First-principles data

Formula  Space group  Case  experiment  Method  Remark  Result
mercury sulfide  R3m  -  HgS (F-43m): volume = 25.05 Å³/atom (diffraction)  Stillinger-Weber (force field)  -  atomic volume 25.1 Å³/atom
GaCuSi2O6  R3  -1% biaxial strain in the (0001) plane  -  HSE  -  out-of-plane strain normal to (0001) 0.660 %
copper(II) hexafluorozirconate  I4/m  -  -  HSE06+D3(BJ)  -  max. atomic spin moment ms 0.865 Bohr magnetons
AgRuF6  P-31c  -  -  r2SCANh  -  total magnetic moment per atom 0.38 μB/atom
C18H10Cl2N2O4  P2_1/c  at 3 GPa  -  rVV10  without LO-TO splitting  highest phonon wavenumber at q = 0 (without LO–TO splitting) 3199 cm-1
SnAg2S2Te  Imm2  -  -  optB88-vdW  -  atomic volume 28.3 Å³/atom
MnCu2SiS3Se  Cm  at 2.5 GPa  -  HSE  -  calculated bandgap 2.40 eV
ReRb3O4  Imm2  -  -  GGA-PBEsol  -  atomic volume 21.9 Å³/atom
L12 Pt3Ni  -  -  -  LDA (VWN)  doubtful  total magnetic moment per atom 0.28 μB/atom
Ni3CoPt4  C2/m  -  -  EAM (force field)  -  VRH shear modulus G 58.76 GPa; aggregate Young's modulus Y (VRH) 161.8 GPa; νH 0.377; polycrystalline longitudinal elastic wave velocity vl 4.227 km/s; transverse acoustic velocity vT in polycrystalline form 1.880 km/s; ΘD (elastic) 270.9 K
FeRb3O4  I4/mmm  on the lattice of K3FeO4  -  HSE  doubtful: two programs disagree under PBEsol  calculated bandgap 0.96 eV
C12H12Br4CuN2  P-1  -0.8% biaxial strain in the (100) plane  -  HSE06+D3(BJ)  doubtful: a missing or small moment may come from starting with too little spin, or none  density of states within about 0.4 eV of the Fermi energy 0.074 states/eV per atom
NbMo3S3Se5  P3m1  at 1 GPa  -  HSE06+D3(BJ)  -  calculated bandgap 0.00 eV
MnAg2GeS4  I-4  spins up-up-down  -  r²SCAN  -  max. atomic spin moment ms 4.325 Bohr magnetons; energy relative to the ferromagnetically initialized state -4.911 meV per Mn atom
K2NiF4-type dicalcium silicate  I4/mmm  at 8 GPa  -  rMS-RPBEl  -  calculated direct band gap 5.637 eV
W2Ca6N6O  R-3  -  -  DD-r2SCANH  -  calculated direct band gap 2.902 eV; median energy of optical transitions 6.833 eV